First-principles data

Within HSE, ordered GeSe₀.₅S₀.₅ (P2₁/m, monoclinic) is found to have a theoretical bandgap energy of 0.44 eV. When GeSe0.5S0.5 (alloy, Pnma) is measured, the band gap is 1.38 eV (polarised absorption and photoreflectance).